When BiSr4Te3 (space group Pm-3m) is calculated with rVV10, the N(E) within ~0.4 eV of EF is 0.504 states/eV per atom.
When Ga2S4Te (space group C2/m) is calculated with r2SCAN+D3(BJ), the avg. NN distance (Te) is 2.691 Å and the avg. NN distance (S) is 2.275 Å.
When the (100) surface of AgIBr2 (space group C2/m) (7.4 Å film) is calculated with hybrid DFT (HSE06), the surface energy per unit area is 0.02 J m-2.
We ran GAM on In substituting for Zn (In_Zn) in Pd4Sc2YZn (space group R-3m) (1 out of 4) and found that its energy of substitution is -0.40 eV.
When zircon-type O4ScV is calculated with DFT (r2SCAN), the bulk modulus is 164 GPa. In experiments on it, the bulk modulus is 178 GPa (zircon, 300 K, high-pressure powder XRD).
We ran PBEsol+DMFT on CCr5Ge3 (space group P6_3/mcm) and found that its largest persistent d-electron local moment in the paramagnet is 0.588 μB and its maximum instantaneous local moment of a d shell is 2.021 μB.
When Cr3Nb6VZr2 (space group Cmmm) is calculated with DFT-PBEsol, the polycrystalline longitudinal elastic wave velocity vl is 4.981 km/s, the polycrystalline transverse sound velocity is 1.785 km/s and the Debye temperature from elastic constants is 238.6 K.
We ran PET-OMat-S (machine-learned potential) on Mo2Nb3W(010) (space group Cm) (slab thickness = 4.8 Å) and found that its surface energy per unit area is 2.88 J m-2.
We ran DFT-PBEsol on beta-H3RbSi and found that its orientationally averaged effective hole mass (harmonic average) is 1.332 m_0, its G_VRH is 7.47 GPa, its Hill Young's modulus EH is 18.66 GPa, its Hill-averaged Poisson ratio is 0.249 and its polycrystalline longitudinal elastic wave velocity vl is 3.149 km/s.
We ran PET-MAD-S 1.6 (machine-learned potential) on a neutral missing Ta atom (v_Ta) in Ge2Ta (space group P3_112) (Ge-rich limit, 27-atom supercell) and found that its formation energy is 1.66 eV.
When Cd4LaLi (space group Pmma) is calculated with DFT (r2SCAN), the ΔEf is -0.28 eV per atom.
When B12Zr(001) (space group Fm-3m) (slab thickness = 3.7 Å) is calculated with DFT-PBEsol, the work function Φ is 5.96 eV.
We ran optB88-vdW on Cs substituting for Ba (Cs_Ba) (6-fold site) in β-Ba2O4Ti (1 out of 8) (remark: doubtful: it includes the strain energy of another functional's geometry) and found that its energy of substitution is 4.47 eV.
When Os3RuSe4Te4 (space group C2/m) is calculated with DFT-PBEsol, the ΔEf is -0.17 eV per atom.
When the (100) surface of TaCo3 (space group I4/mmm) (3.6 Å film) is calculated with DFT (r2SCAN), the surface energy per unit area is 2.68 J m-2.
When ordered K0.4Li0.6I (space group C2/m) is calculated with HSE06+SOC, the calculated maximum bandgap in the neighbourhood of the Fermi energy is 4.630 eV and the calculated occupied-unoccupied gap is 4.630 eV.